{"compound": "Cs3Li2ScF8", "space_group": "P-3m1", "method": "DFT-r2SCAN", "magnetization M [μB/atom]": 0.00}
{"compound": "RuO(OH)", "space_group": "P21/c", "method": "DFT-r2SCAN", "magnetization M [μB/atom]": 0.00}
{"compound": "CrMn4SiB2", "space_group": "I4/mcm", "method": "DFT-r2SCAN", "magnetization M [μB/atom]": 1.12, "measured": "CrMn4SiB2 (alloy, I4/mcm): saturation moment per atom = 0.641 μB (5 K, SQUID magnetometry at 7 T)"}
{"compound": "CoNi3Si8", "space_group": "I4/mmm", "method": "DFT-r2SCAN", "magnetization M [μB/atom]": 0.00}
{"compound": "TiNbSi2Te2", "space_group": "No. 99", "method": "r2SCAN+rVV10", "magnetization M [μB/atom]": 0.00}
{"compound": "La2NiN2", "space_group": "No. 139", "method": "DFT-r2SCAN", "magnetization M [μB/atom]": 0.00}
{"compound": "KBa3Hf2Nb2O12", "space_group": "No. 123", "method": "r2SCAN+rVV10", "remark": "the magnetic order is undecided", "magnetization M [μB/atom]": 0.03}
{"compound": "Zr4C3Cl2", "space_group": "No. 164", "method": "DFT-r2SCAN", "magnetization M [μB/atom]": 0.00}
{"compound": "Nd14Cu2P6S7", "space_group": "R-3m", "method": "DFT-r2SCAN", "remark": "4f moments left out", "magnetization M [μB/atom]": 0.00}
{"compound": "Na3Sm5Rh5Ta3O24", "space_group": "P21/m", "method": "DFT-r2SCAN", "remark": "4f moments left out", "magnetization M [μB/atom]": 0.00}
{"compound": "C11b NbSi2", "space_group": "I4/mmm", "method": "DFT-PBEsol", "magnetization M [μB/atom]": 0.00}
{"compound": "WRe3", "space_group": "No. 194", "method": "DFT-r2SCAN", "magnetization M [μB/atom]": 0.00}
{"compound": "BiCuS2", "space_group": "Pnma", "method": "r2SCAN+rVV10", "magnetization M [μB/atom]": 0.00}
{"compound": "CoAl5(BO3)6", "space_group": "No. 14", "method": "DFT-r2SCAN", "magnetization M [μB/atom]": 0.00}
{"compound": "Ti3Be7Si2", "space_group": "C2", "method": "DFT-r2SCAN", "magnetization M [μB/atom]": 0.00}
{"compound": "MgGaSiN3", "space_group": "No. 9", "method": "DFT-r2SCAN", "magnetization M [μB/atom]": 0.00}
{"compound": "silver dicyanamide", "space_group": "No. 11", "method": "r2SCAN+rVV10", "magnetization M [μB/atom]": 0.00}
{"compound": "CoRuPS", "space_group": "No. 31", "method": "DFT-r2SCAN", "magnetization M [μB/atom]": 0.00}
{"compound": "La3Mg2P2S2", "space_group": "R-3m", "method": "r2SCAN+rVV10", "magnetization M [μB/atom]": 0.00}
{"compound": "Pb4HfTi3O12", "space_group": "No. 107", "method": "DFT-HSE06", "magnetization M [μB/atom]": 0.00}
{"compound": "Ta3Re2Au5", "space_group": "No. 123", "method": "DFT-r2SCAN", "magnetization M [μB/atom]": 0.00}
{"compound": "MgBeNH", "space_group": "No. 166", "method": "rev-vdW-DF2", "magnetization M [μB/atom]": 0.00}
{"compound": "SrThV2O8", "space_group": "No. 14", "method": "r2SCAN+U", "magnetization M [μB/atom]": 0.00}
{"compound": "Mg4Ta3Au5", "space_group": "P4/mmm", "method": "DFT-r2SCAN", "magnetization M [μB/atom]": 0.00}